DFT results

| Formula | Space group | System | Theory | Remark | Calculated lowest direct bandgap [eV] | observed |
|---|---|---|---|---|---|---|
| InI | Cmcm, No. 63 | - | GGA-PBEsol | - | 1.236 | - |
| ordered Ga0.5Al0.5N | P3m1, No. 156 | +0.5% biaxial strain parallel to (0001) | BLYP | - | 2.560 | - |
| ScTaO4 | P-4m2, No. 115 | - | GW (G0W0@PBE) | - | 4.399 | - |
| SnCaHf2O6 | Amm2, No. 38 | - | r²SCAN | - | 3.698 | - |
| TaVMoO8 | Cm, No. 8 | uniaxial [001] strain of -1% | r2SCAN+rVV10 | - | 1.882 | - |
| Cs2LiLuCl6 | R-3m | - | DFT-LDA | - | 5.038 | - |
| tetragonal perovskite PbTiO3 | - | +1.2% biaxial strain parallel to (100) | GW (G0W0@LDA) | - | 4.247 | - |
| ordered Cd0.2Zn0.8S | R3m, No. 160 | fixed CdZn4Se5 cell | r²SCAN | - | 1.727 | Cd0.2Zn0.8S (alloy, F-43m): band gap 3.25 eV (film, 190 nm, optical absorption) |
| ZnAl2O4 | - | sheet | HSE06@PBE | - | 3.709 | - |
| Sr2ZrTiO6 | Pmm2, No. 25 | - | r²SCAN | - | 3.271 | - |
| wurtzite ZnS | P63mc | -1.5% biaxial strain in the (0001) plane, other dimensions held | HSE06@PBE | - | 3.320 | unstrained ZnS (2H, P63mc): band gap 3.91 eV (2 K, gap at Gamma) |
| Cs3LuBr6 | Fm-3m, No. 225 | - | PBE0@PBE | - | 5.966 | - |
| vacancy-ordered double perovskite Rb2TeCl6 | - | - | PBE0@PBE | - | 4.311 | - |
| demicheleite-(I) (BiSI) | - | uniaxial [100] strain of -3% | HSE06@PBE | - | 2.492 | unstrained BiSI (Pnma): smallest direct gap 1.63 eV (room-temperature photoluminescence peak) |
| AsI3 | R-3, No. 148 | at a pressure of 1.5 GPa | PBE0 | - | 3.239 | - |
| HCdOCl | P63mc, No. 186 | uniaxial [11-20] strain of -1.2% | PBE0@PBE | - | 4.587 | - |
| InAlPSb | Pm, No. 6 | - | HSE06@PBE | - | 0.828 | - |
| Sn4S2SeTe | Pm, No. 6 | -1% biaxial strain parallel to (100) | DFT-LDA | - | 0.771 | - |
| ordered Ge0.5Si0.5O2 | P63, No. 173 | - | r²SCAN | - | 4.919 | - |
| ordered Mg0.75Zn0.25O | Cmmm, No. 65 | - | revPBE | - | 3.517 | - |
| ordered In0.5Al0.5N | Cm, No. 8 | +2.4% biaxial strain parallel to (100) | r²SCAN | - | 1.429 | In0.5Al0.5N (alloy, wurtzite, P63mc): optical gap 2.56 eV (film, sputtered on sapphire, degenerate n-type 10^20-10^21 cm-3, Burstein-Moss shifted) |
| GeSc2Se2Te2 | I-4m2, No. 119 | - | GGA-PBE | doubtful: the gap is so narrow that the bands may be crossed or inverted | 0.331 | - |
| spinel CdGa2O4 | Fd-3m | +1% biaxial strain in the (001) plane, other dimensions held | HSE06@PBE | - | 3.190 | unstrained CdGa2O4 (Fd-3m): band gap 3.5 eV (powder, diffuse reflectance) |
| InBr | Pm-3m | - | PBE0 | - | 2.355 | InBr (Cmcm): smallest direct gap 2.33 eV (2 K, polarised reflection) |
| ScAlO3 | R32, No. 155 | uniaxial [0001] strain of +1% | rev-vdW-DF2 | - | 4.544 | - |
| HfSSe | P3m1, No. 156 | - | GW (G0W0@PBE) | - | 2.567 | - |
| LuScSi2O7 | C2 | - | HSE | - | 6.657 | - |
| SrPbO2 | P4/mmm, No. 123 | - | r2SCAN0 | - | 1.610 | - |
| In2Al2P3As | Amm2, No. 38 | - | HSE06@PBE | - | 2.044 | - |
| PtPdS4 | - | sheet | GGA-PBE | - | 1.276 | - |
| KNa2Cl3 | Immm | - | PBE0 | - | 7.124 | - |
| AgCuO | Cmme, No. 67 | +3.6% [001] uniaxial strain, lateral dimensions fixed | HSE | doubtful: the step to a band edge, which was taken from another method's bands, may not hold here | 1.497 | - |